Computed values

r²SCAN predicts that AlMo$_{2}$C (P$\bar{6}$m2, No. 187) has an atomic volume of 13 Å3/atom. r2SCAN+rVV10 gives tetragonal TlS (I4/mcm, No. 140) an atomic volume of 26 Å3/atom. When TlS (I4/mcm) is measured, the volume is 25.76 Å³/atom (diffraction). HSE gives AuGd$_{15}$Ca$_{8}$O$_{32}$ (C2/m, No. 12) an atomic volume of 16 Å3/atom. r2SCAN+U predicts that Gd7Cu16MgO32 (P1) has an atomic volume of 11 Å3/atom. r²SCAN predicts that BaCu2SnSeS3 (Ama2) has an atomic volume of 24 Å3/atom. r²SCAN predicts that TaHfO$_{3}$N (P2$_{1}$, No. 4) has an atomic volume of 11 Å3/atom. r2SCAN+rVV10 gives Mo$_{11}$Zr$_{5}$MnYO$_{48}$ (Cm, No. 8) an atomic volume of 15 Å3/atom. r²SCAN gives LiCa3FeO6 (R-3c) an atomic volume of 11 Å3/atom. HSE06+D3 gives Cd$_{5}$S$_{5}$H$_{2}$BrCl (Cm, No. 8) an atomic volume of 23 Å3/atom. r2SCAN+rVV10 gives SnMgLi$_{2}$Se$_{4}$ (I$\bar{4}$2m, No. 121) an atomic volume of 25 Å3/atom. r²SCAN predicts that Ta$_{14}$Ag$_{15}$O$_{42}$ (P$\bar{1}$, No. 2) has an atomic volume of 12 Å3/atom. r²SCAN gives AgPd$_{12}$Na$_{3}$ (Im$\bar{3}$m, No. 229) an atomic volume of 16 Å3/atom. r²SCAN gives Tl2SeO4 (Pnma) an atomic volume of 19 Å3/atom. In experiments on it, the volume is 18.91 Å³/atom (diffraction). r²SCAN gives ordered Ba$_{0.5}$Sr$_{4}$Ca$_{0.5}$Be$_{2}$TiN$_{6}$ (P4/nmm, No. 129) an atomic volume of 17 Å3/atom. r²SCAN predicts that Cs$_{4}$TeO$_{5}$ (C2, No. 5) has an atomic volume of 24 Å3/atom. GGA-PBEsol predicts that Lu4Hf6Ga2N5 (C2/m) has an atomic volume of 16 Å3/atom. r²SCAN predicts that orthorhombic NiMnSi has an atomic volume of 12 Å3/atom. r²SCAN predicts that Mg2RhCu3 (R-3m) has an atomic volume of 14 Å3/atom. r²SCAN gives PtBaSb (I4$_{1}$md, No. 109) an atomic volume of 29 Å3/atom. r²SCAN predicts that PtZrGe (P$\bar{6}$2m, No. 189) has an atomic volume of 17 Å3/atom. Experiment gives PtZrGe (Pnma) a volume of 16.91 Å³/atom (295 K, diffraction). r2SCAN+rVV10 predicts that Zn$_{12}$Cd$_{4}$S$_{15}$ (I$\bar{4}$3m, No. 217) has an atomic volume of 20 Å3/atom. r²SCAN gives ZnCoGe (P4/nmm, No. 129) an atomic volume of 14 Å3/atom. r2SCAN+rVV10 predicts that Zr2N2Te (I4/mmm) has an atomic volume of 17 Å3/atom. r2SCAN+rVV10 gives InSe (Pnnm, No. 58) an atomic volume of 26 Å3/atom. r²SCAN predicts that MgK$_{2}$Ge (P2$_{1}$/m, No. 11) (non-spin-polarized) has an atomic volume of 35 Å3/atom. r2SCAN+rVV10 predicts that Li8Ba3Sr3Si4N12 (P2) has an atomic volume of 13 Å3/atom. r2SCAN+rVV10 predicts that RbY7Te20 (P-1) has an atomic volume of 31 Å3/atom. r²SCAN predicts that SnPd$_{4}$ (I4/m, No. 87) has an atomic volume of 16 Å3/atom. r²SCAN predicts that Re2MnB6 (Cmcm) has an atomic volume of 9 Å3/atom. r²SCAN predicts that SnIn$_{2}$Rh$_{2}$ (P$\bar{3}$m1, No. 164) has an atomic volume of 19 Å3/atom. r²SCAN predicts that RuCa$_{3}$O$_{6}$ (R$\bar{3}$, No. 148) has an atomic volume of 14 Å3/atom. r2SCAN+rVV10 predicts that In$_{2}$LuTl$_{3}$Se$_{6}$ (C2/m, No. 12) has an atomic volume of 27 Å3/atom.